Computed values

HSE06 predicts that CrYTeO₆ [P3̄1c] has a volume of 12.2 A^3/atom.
r²SCAN gives Al₃FeSc₃Ge₂ [P6̄2m] a shear modulus of 83 GPa and a tensile modulus of 197 GPa.
HSE06 predicts that boric oxide-I has a theoretical direct gap Eg^dir of 8.71 eV.
HSE06 with spin-orbit coupling predicts that AlZr₂Sb₃ [P4̄m2] has a theoretical band gap Eg of 0.00 eV.
r²SCAN predicts that AgCo₂La₂ [P4/mbm] has a max. atomic moment of 1.47 Bohr magnetons, a Js of 0.00 T, a magnitude of the spin polarization at the Fermi level of 0.00 % and an energy by which FM order is favored over the best competing order of -27 meV per magnetic atom.
r²SCAN+rVV10 predicts that In₂Rb₂As₂O [C2/m] has a bulk modulus of 32 GPa.
r²SCAN predicts that Ba₂SrB₂O₆ [C2/m] has a bulk modulus of 81 GPa.
r²SCAN predicts that the (010) surface of Zr3Zn11 [Immm] has a work function Φ of 4.28 eV.
HSEsol gives ordered ZnTe₀.₅Se₀.₅ [P4̄m2] a theoretical band gap Eg of 1.88 eV. Experiment gives ZnTe0.5Se0.5 (alloy, F-43m) a band gap of 2.12 eV.
r²SCAN predicts that AlInZnS₄ [P3m1] (spin polarization neglected) has a volume of 21.4 A^3/atom.
derived from diffusion Monte Carlo on cohesion (with LDA's fixed nodes) and from the RPA on formation and cohesion (on r²SCAN's orbitals) predicts that Ba₂O₅S [C2/m] has an amount by which the random phase approximation underestimates the cohesive energy of 0.22 eV/atom.
HSE06 predicts that HgCs₂Se₂ [Pbam] has a theoretical band gap Eg of 2.85 eV. Measurements on it find a band gap of 2.9 eV (powder, diffuse reflectance).
the RPA on the volume (on r²SCAN's orbitals) predicts that Ba₄SbAsO [I4mm] has a RPA equilibrium volume of 34.43 A^3/atom.
r²SCAN+U predicts that spinel iron(II) orthogermanate has a theoretical direct gap Eg^dir of 1.65 eV. In the lab, it shows an optical gap of 2.3 eV (spinel, single crystal, approximate, optical absorption edge).
r²SCAN+rVV10 predicts that SnPtY₂ [Fm3̄m] has a volume of 23.7 A^3/atom.
r²SCAN+U gives lithium nickel orthosilicate (Li₂NiSiO₄) [Pmn2₁] a shear modulus of 52 GPa and a tensile modulus of 133 GPa.
r²SCAN+rVV10 gives a (103) slab of BeMgSi₂P₄ [I4̄] (remark: may be polar) an E_surf of 1.18 J/m2.
HSE06 predicts that columbite-type NiV2O6 [Pbcn] has a max. atomic moment of 1.70 Bohr magnetons, a Js of 0.26 T and an energy by which FM order is favored over the best competing order of 0.0 meV per magnetic atom.
HSE06 gives CaSrGe [F4̄3m] a theoretical direct gap Eg^dir of 0.91 eV and a theoretical electronic band gap Eg with SOC included of 0.89 eV.
r²SCAN predicts that the (107) surface of Hf2Zn [I4/mmm] has an E_surf of 1.96 J/m2.
r²SCAN+U gives a (110) slab of Ti₂Fe₂O₇ [C2/m] an E_surf of 0.95 J/m2.
HSE06 predicts that Al2SiTe [P-3m1] has a theoretical band gap Eg of 0.47 eV.
r²SCAN gives Cu6Sn5 [C2/c] a ratio of the DOS at EF to the average DOS on the fuller side of 0.883 and an average electronic DOS on the fuller side of EF of 0.35 per eV per atom.
r²SCAN predicts that a (001) slab of Al₃AgAs₂Te₂ [P4̄m2] (remark: may be polar) has an E_surf of 0.85 J/m2.
r²SCAN predicts that a (111) slab of GaMnGe [P4/nmm] has an E_surf of 0.93 J/m2.
r²SCAN gives a (100) slab of RhMg₂BaH₈ [P4₂/mmc] an E_surf of 0.59 J/m2.
r²SCAN+rVV10 gives AsTe [Fm3̄m] an E_form of 0.12 eV/atom.
r²SCAN+DMFT at 600 K with a fixed double counting gives NiFe₄ [Fmmm] a relative DMFT spectral weight of the magnetic ions at the poorer gap edge (taken as 0 for no gap or a gap set by a wide band) of 0.00 % and a site-averaged persistent magnetic moment μ_Fe in DMFT of 1.88 Bohr magnetons.
r²SCAN+DMFT at 600 K with J = 0.2 eV, paramagnetic gives V₄Ni₂O₉ [Cc] (j: 0.2, double counting: following, bands: r2scan, kelvin: 600) an Eg (DMFT, paramagnetic) of 0.0 eV, a DMFT long-time local moment along one axis in the paramagnetic state, maximum over sites of 1.75 Bohr magnetons and a largest instantaneous local magnetic moment along one axis from DMFT of 1.95 Bohr magnetons.
PBEsol+DMFT at 600 K, paramagnetic gives Mn₅NdSr₄O₁₅ [C2/m] (remark: 4f moments left out; 4f levels left out) a largest instantaneous local magnetic moment along one axis from DMFT of 3.38 Bohr magnetons, a DMFT long-time local moment along one axis in the paramagnetic state, maximum over sites of 3.18 Bohr magnetons and an Eg (DMFT, paramagnetic) of 0.0 eV.
r²SCAN gives two-layer pseudowollastonite (monocalcium silicate) a bulk modulus of 89 GPa. As measured, it has a bulk modulus of 81 GPa (single crystal, single-crystal XRD in diamond anvil cell to 10 GPa).
PBEsol predicts that Zn₄Ni₃Li₂ [P3̄m1] has a bulk modulus of 115 GPa.